Calculated properties

We ran r2SCAN+rVV10 on KSc5Se8 in C2/m and found that its volume is 25.2 Å³ per atom.

We ran r2SCAN+rVV10 on LiSn4Se5 in C2/m and found that its volume is 25.1 Å³ per atom.

When HoAgTe2 in P-42_1m is calculated with HSEsol, the volume is 28.2 Å³ per atom.

We ran HSE06 on LaY7O12 in C2/c and found that its volume is 15.2 Å³ per atom.

When ScNb2B6 in P6/mmm is calculated with r2SCAN, the volume is 9.4 Å³ per atom.

When Ba2ZnTeO6 in Fm-3m is calculated with HSEsol, the volume is 13.1 Å³ per atom.

When RhAs (rhodium monoarsenide) in Pnma is calculated with r2SCAN, the volume is 15.6 Å³ per atom. As measured, RhAs (Pnma) has a volume of 15.09 Å³/atom (diffraction).

We ran r2SCAN on Zr5N6 in C2/m and found that its volume is 12.9 Å³ per atom.

When SmMnSi2 in Cmcm is calculated with r2SCAN, the volume is 17.9 Å³ per atom.

When PtBiSb in P2_13 is calculated with r2SCAN, the volume is 24.4 Å³ per atom.

When LiCuO in I4/mmm is calculated with r2SCAN, the volume is 11.2 Å³ per atom. In the lab, LiCuO (I4/mmm) shows a volume of 11.50 Å³/atom (diffraction).

We ran r2SCAN+rVV10 on La3Co2Sn7 in Cmmm and found that its volume is 24.4 Å³ per atom. Measurements on it find a volume of 24.28 Å³/atom (diffraction).

When Sr2CeO4 (distrontium cerate) in Pbam is calculated with r2SCAN+rVV10, the volume is 16.1 Å³ per atom.

We ran r2SCAN on Hf6C5 in C2/m and found that its volume is 13.7 Å³ per atom.

We ran r2SCAN on ZrNb2C in Cmmm and found that its volume is 16.4 Å³ per atom.

We ran r2SCAN on Au in Pm-3n and found that its volume is 18.2 Å³ per atom. As measured, Au (Fm-3m) has a volume of 16.96 Å³/atom (diffraction).

We ran r2SCAN+U on PdSeO4 (palladium selenate) in C2/c and found that its volume is 15.4 Å³ per atom.

We ran r2SCANh on SrAl2SiO3N2 in P212121 and found that its volume is 12.4 Å³ per atom.

We ran r2SCAN+rVV10 on CsMgPdF5 in Imma and found that its volume is 15.7 Å³ per atom.

When antifluorite sodium oxide is calculated with r2SCAN+U, the volume is 13.8 Å³ per atom. Experimentally, it has a volume of 14.25 Å³/atom (diffraction).

When BaCdSe2 in Pnma is calculated with r2SCAN+rVV10, the volume is 29.6 Å³ per atom.

We ran r2SCAN on Mg3Se2S in P-3m1 and found that its volume is 19.4 Å³ per atom.

When Sb4Se3 in R-3m is calculated with r2SCAN+rVV10, the volume is 28.4 Å³ per atom.

We ran r2SCAN+U+rVV10 on Ba2TiOF6 in C2/m and found that its volume is 14.6 Å³ per atom. In experiments on Ba2TiOF6 (Cc), the volume is 15.49 Å³/atom (diffraction).